Simulation summary

| crystal | symmetry | case | theory | remark | result | measured |
|---|---|---|---|---|---|---|
| molybdenum ruthenium germanide (MoRu4Ge3) | I4/mmm, No. 139 | - | LDA | - | magnetic moment 0.1 μB/atom | - |
| C40H42 | P-1, No. 2 | - | rVV10 | doubtful | hole mass (harmonic mean over directions) 3.688 m_e | - |
| Cr-Pt-Ag-Au compound Cr2Pt2AgAu3 | Fmmm, No. 69 | - | r2SCAN+rVV10 | - | volume 16 Å³/atom | - |
| tungsten tantalum molybdenum carbide (WTa2Mo2C5) | R3m, No. 160 | - | GAM | doubtful: it includes the strain energy of another functional's geometry | formation energy 0.4 eV/atom | - |
| zirconium palladium ruthenium silicide (ZrPd2RuSi4) | Pm, No. 6 | - | OFR2 | - | density of states within about 0.2 eV of the Fermi level 0.427 states/eV per atom | - |
| cobalt nickel indium antimonide (CoNiInSb) | Pmma, No. 51 | - | rMS-RPBEl | - | magnetic moment 0.2 μB/atom | - |
| palladium silicide (PdSi2) | Pnnm, No. 58 | - | r2SCAN | - | density 5.678 g/cm³; mean distance to the nearest neighbour 2.398 Å; lattice constant a 5.757 Å; lattice constant b 5.963 Å; lattice constant c 2.770 Å; shortest distance from Pd to another atom 2.471 Å | - |
| Sc-Mn-Al compound ScMn2Al4 | I4/mmm, No. 139 | - | r2SCAN+rVV10 | - | magnetic moment 0.6 μB/atom | - |
| Mg2O8Sb2Sr | R-3, No. 148 | (0001) biaxial strain, ε = +2.25% | PET-MAD-S 1.6 (machine-learned potential) | - | volume 14 Å³/atom | - |
| sodium cadmium bromide (NaCdBr3) | R-3, No. 148 | - | r2SCAN | without LO-TO splitting | highest zone-center phonon 164 cm-1 | - |
| lanthanum rhodium hydride (LaRhH6) | R-3m, No. 166 | - | PBEsol+DMFT | - | computed band gap 1.1 eV | - |
| oxygen (O) | P41212, No. 92 | - | LDA | - | volume 15 Å³/atom | - |
| Sc-Li-Ag compound Sc4LiAg3 | P4/mmm, No. 123 | - | PET-OMAD-S (machine-learned potential) | - | elastic constant C44 42.79 GPa; Poisson's ratio (Hill average) 0.312; longitudinal speed of sound in a polycrystal 4.363 km/s; transverse speed of sound in a polycrystal 2.279 km/s; elastic Debye temperature 282.1 K | - |
| scandium silver hafnium sulfide (ScAgHfS4) | Imma, No. 74 | - | HSE06 | - | longest distance from Hf to its first shell of neighbours 2.556 Å | - |
| Zr-Pd-Ag compound ZrPd5Ag2 | I4/mmm, No. 139 | - | MACE-MPA-0 (machine-learned potential) | - | bulk modulus 128 GPa | - |
| Cs2SiF6 | Fm-3m | -2% biaxial strain in the (111) plane | HSE06 | - | volume 20 Å³/atom | unstrained Cs2SiF6 (Fm-3m): volume = 19.52 Å³/atom (diffraction) |